How well do first-principles methods describe elpasolite K2NaRhF6 (Fm-3m)?

Volume. Calculations give 15.4 Å³/atom with PBE. Experiment gives 14.62 Å³/atom (diffraction).

Density. Calculations give 3.43 g/cm³ with PBE. In the lab it is 3.57 g/cm³ (elpasolite, powder).